Within GGA-PBE, SrCaCo₂O₄ (I4/mmm) (-0.75% biaxial strain parallel to (110)) is found to have a net spin moment of 0.52 Bohr magnetons per atom.

MnFe5Ni6 (P4/mmm) was studied in GGA-PBE, where its net spin moment equals 1.50 Bohr magnetons per atom.

Pd2NiCd (Pmm2) (spins alternating (010) planes) was studied in LDA, where its net spin moment equals 0.00 Bohr magnetons per atom.

Ag₂MnGeSe₄ (I4̄2m) was studied in GGA-PBEsol (remark: not the ground state), where its net spin moment equals 0.62 Bohr magnetons per atom.

EuGa₃Al (I4mm) (uniaxial [001] strain of +2.4%, laterally clamped) was studied in GGA-PBE, where its net spin moment equals 1.38 Bohr magnetons per atom.

Within MS2, L12 Fe3Ni (Pm-3m) is found to have a net spin moment of 1.56 Bohr magnetons per atom.

PbCoOSe (Cmcm) was studied in GGA-PBEsol, where its net spin moment equals 0.72 Bohr magnetons per atom.

Within LDA, SnSiMoO6 (R3) is found to have a net spin moment of 0.22 Bohr magnetons per atom.

monoclinic Fe₃Se₄ (C2/m) (FM ordering) was studied in GGA-PBE, where its net spin moment equals 0.65 Bohr magnetons per atom. Experiment gives Fe3Se4 (C2/m) a saturation moment per atom of 0.1671 μB (powder, experimental value quoted from Tewari 2020).

Pb₂FeCoO₆ (Fm3̄m) (external pressure of 12 GPa) was studied in GGA-PBE, where its net spin moment equals 0.41 Bohr magnetons per atom.

NiO (R3̄m) was studied in revTPSS, where its net spin moment equals 0.00 Bohr magnetons per atom.

Cs₂MnNiI₆ (P3̄m1) (-2.4% [11̄00] uniaxial strain) was studied in GGA-PBE, where its net spin moment equals 0.30 Bohr magnetons per atom.

Within PW91, cubic SrRuO₃ (Pm3̄m) is found to have a net spin moment of 0.27 Bohr magnetons per atom. In experiments on SrRuO3 (orthorhombic), the saturation moment per atom is 0.28 μB (low temperature).

FePt₂Ni₉ (P4/mmm) (+2% biaxial strain parallel to (110)) was studied in GGA-PBE, where its net spin moment equals 0.77 Bohr magnetons per atom.

MnNi2Ge (Fm-3m) (on the lattice of MnNi2Sb) was studied in LDA, where its net spin moment equals 1.04 Bohr magnetons per atom.

CaLa₂CrO₆ (R3̄) was studied in GGA-PBEsol, where its net spin moment equals 0.20 Bohr magnetons per atom.

Within PBE+rVV10L, La₂ScV (Pmm2) is found to have a net spin moment of 0.56 Bohr magnetons per atom.

Mn₂Ir₂SnSi (Pmn2₁) (+2% biaxial strain parallel to (001)) was studied in GGA-PBE, where its net spin moment equals 1.27 Bohr magnetons per atom.

InMnZrF₇ (Cmcm) was studied in r²SCAN, where its net spin moment equals 0.50 Bohr magnetons per atom.

Within GGA-PBE, HfMn (P6̄m2) (remark: not the ground state) is found to have a net spin moment of 1.45 Bohr magnetons per atom.

Within GGA-PBEsol, MnNiSSe (Pmc21) (-0.5% uniaxial strain along [100]) is found to have a net spin moment of 0.75 Bohr magnetons per atom.

CuCrO₂ (C2/m) (-1% biaxial strain parallel to (001)) was studied in GGA-PBEsol, where its net spin moment equals 0.00 Bohr magnetons per atom.

Ti₂AlSe₄ (Fd3̄m) (external pressure of 9 GPa) was studied in GGA-PBEsol (remark: doubtful), where its net spin moment equals 0.07 Bohr magnetons per atom.

VNbO₄ (P4̄m2) was studied in GGA-PBEsol, where its net spin moment equals 0.33 Bohr magnetons per atom.

Within LAK, Co₄Pd₃Ni (Amm2) is found to have a net spin moment of 1.18 Bohr magnetons per atom.

Within r²SCAN, Na₃PdMnO₄ (Cmcm) is found to have a net spin moment of 0.00 Bohr magnetons per atom.

Within GGA-PBE, Mn₁₅Fe₈B₆ (Fm3̄m) is found to have a net spin moment of 0.66 Bohr magnetons per atom.

Within revPBE, KCu3MnS4 (P-43m) is found to have a net spin moment of 0.33 Bohr magnetons per atom.

RuCo11 (Pmm2) was studied in GGA-PBE, where its net spin moment equals 1.46 Bohr magnetons per atom.

Li₃Cr₂Zn₃ (P4mm) (+1% biaxial strain parallel to (001)) was studied in LDA, where its net spin moment equals 0.95 Bohr magnetons per atom.

Within LDA, LaFe₂ (Fd3̄m) (FM ordering) is found to have a net spin moment of 1.03 Bohr magnetons per atom.

A 2D slab of CrTaSe₄ (uniaxially strained by +1.6% along a shortest lattice vector, transverse dimensions unchanged) was studied in optB88-vdW, where its net spin moment equals 0.44 Bohr magnetons per atom.